Pb2Se3Te3Zr2 (space group Amm2)
functional: DFT-PBE
remark: doubtful: the k-mesh, or the interpolation on it, may be too coarse
density of states within about 0.2 eV of the Fermi energy: 0.209 states/eV per atom

ordered PtGe0.5Si0.5 (space group Pmma), biaxial ε∥ = +2%, (001) plane
functional: DFT-PBEsol
V/N: 15.4 Å³/atom

Pb2HfTiO6 (space group P4/mmm)
functional: DFT-PBE
softest optical mode frequency at q = 0 (negative if unstable): -223.3 cm^-1

Cu5Sn2Te7 (space group C2), uniaxial strain ∥ [001]: -3%, transverse dimensions constant
functional: DFT-PBEsol
density of states within about 0.4 eV of the Fermi energy: 0.253 states/eV per atom
ΔE vs. the undeformed cell: 6.087 meV per atom
uniaxial stress (tension positive): -2.464 GPa

titanium disulfide (TiS2), two-dimensional structure
functional: DFT-PBE
average distance from each atom to its closest neighbor: 2.429 Å
vertical height h between the lowest and highest atoms: 2.845 Å
a-axis length: 3.410 Å
average S-site bond length (3 nearest neighbors): 2.429 Å

NaS3Ta (space group C2/m), under 2 GPa pressure
functional: PBE0@PBE
computed energy band gap: 2.52 eV

lead zirconate (PbZrO3) (space group Amm2), biaxial ε∥ = -2%, (001) plane
functional: DFT-PBE
maximum distance from Zr to its first-shell neighbors: 2.252 Å
(001) out-of-plane strain: 1.922 %

orthorhombic GeS (space group Pnma)
functional: r2SCAN+rVV10
softest optical mode frequency at q = 0 (negative if unstable): 52.89 cm^-1

lanthanum monoselenide (LaSe) (space group Fm-3m), at the lattice parameters of LaS
functional: DFT-PBEsol
remark: without LO-TO splitting
highest Γ-point phonon frequency: 226 cm^-1

NbO5Ta (space group Cm), biaxial ε∥ = -1.5%, (001) plane
functional: PET-MAD-S 1.6 (machine-learned potential)
V/N: 17.2 Å³/atom

PbGeCO6 (space group P2), at 5 GPa
functional: DFT-HSE06
computed energy band gap: 2.46 eV

zinc-blende TiC (space group F-43m)
functional: DFT-PBE
computed energy band gap: 0.46 eV

WN2 (space group P-6m2), +2% uniaxial strain along [1-100]
functional: DFT-PBE
V/N: 9.8 Å³/atom
measured: unstrained WN2 (R-3m): volume 13.18 Å³/atom (diffraction)

In3Na5O4 (space group P2)
functional: vdW-DF-cx
remark: doubtful: it includes the strain energy of another functional's geometry
E_form: -1.10 eV/atom

Ca3CdCu2O6 (space group P2/m)
functional: DFT (LDA)
E_form: -2.14 eV/atom

C2Ge2HfSi3 (space group P3m1)
functional: PET-MAD-S 1.6 (machine-learned potential)
softest optical mode frequency at q = 0 (negative if unstable): 38.71 cm^-1

Al2GaN3 (space group Cm), Cm atomic arrangement with 50% mixed pairs
functional: revPBE+D3
remark: doubtful: it includes the strain energy of another functional's geometry
relative energy taking the Cm atomic ordering with 39% unlike-species pairs as zero: -3.317 meV per atom

Hf2SeSF4 (space group P4/mmm), +1.8% shear strain between [001] and [110]
functional: DFT-PBE
average distance from each atom to its closest neighbor: 2.178 Å
shortest S–neighbor distance in the first coordination shell: 2.418 Å
maximum distance from S to its first-shell neighbors: 2.424 Å

ordered Cd0.5Zn0.5O (space group R3m)
functional: SevenNet-l3i5+D3(BJ) (machine-learned potential)
remark: without LO-TO splitting
highest Γ-point phonon frequency: 538 cm^-1

MoSb (space group P-6m2)
functional: DFT (LDA)
E_form: 0.29 eV/atom

C6HfTa5 (space group C2/m)
functional: SevenNet-0 (machine-learned potential)
softest optical mode frequency at q = 0 (negative if unstable): 74.07 cm^-1

BN2Sc (space group P-6m2)
functional: DFT-HSE06
remark: doubtful: the k-points may have missed a band edge, or a crossing of bands
computed energy band gap: 0.20 eV

CdMgS4Zn2 (space group P3m1), biaxial ε∥ = +1%, (0001) plane
functional: MACE-MPA-0 (machine-learned potential)
ΔE vs. the undeformed cell: 1.474 meV per atom
average in-plane stress (σxx + σyy)/2 (tensile > 0): 1.040 GPa

sodium hexafluoroantimonate (NaSbF6) (space group Fm-3m)
functional: DFT-PBEsol
V/N: 18.7 Å³/atom
measured: volume 17.13 Å³/atom (diffraction)

Hg6MgZr (space group P-6m2)
functional: DFT-PBE
V/N: 22.4 Å³/atom

Cd3MgSe7Zn3 (space group R3m)
functional: DFT-PBEsol
a-axis length: 4.134 Å
cell length c: 71.57 Å
mass density: 5.223 g/cm3
average distance from each atom to its closest neighbor: 2.498 Å

PtS2Se2Zr (space group C2/m), biaxial ε∥ = -1%, (100) plane
functional: PBE+D3(BJ)
V/N: 20.7 Å³/atom

HfZr2SiO8 (space group P-4m2)
functional: revPBE
computed energy band gap: 1.85 eV

FeNiPdPt (space group Pmmm)
functional: PET-OMat-S (machine-learned potential)
V/N: 13.6 Å³/atom

Al2LuO6Sc (space group P-3m1), +1.5% shear, axes [0001] and [1-100]
functional: DFT-PBE
average distance from each atom to its closest neighbor: 1.930 Å
shortest Sc–neighbor distance in the first coordination shell: 2.138 Å
maximum distance from Sc to its first-shell neighbors: 2.153 Å

zinc-blende Si0.5Ge0.5
functional: PET-MAD-S 1.6 (machine-learned potential)
Hill-averaged shear modulus GH: 47.43 GPa
isotropic Young's modulus in the Voigt–Reuss–Hill (VRH) scheme: 118.3 GPa
energy relative to the R3 phase: -216.6 meV per atom
Poisson's ratio (Hill): 0.247
Vickers hardness HV from an empirical formula: 7.161 GPa
polycrystalline longitudinal sound velocity: 6.013 km s⁻¹

F2Fe2OS2Sr2 (space group I4/mmm), treated as non-magnetic
functional: LAK
computed energy band gap: 0.00 eV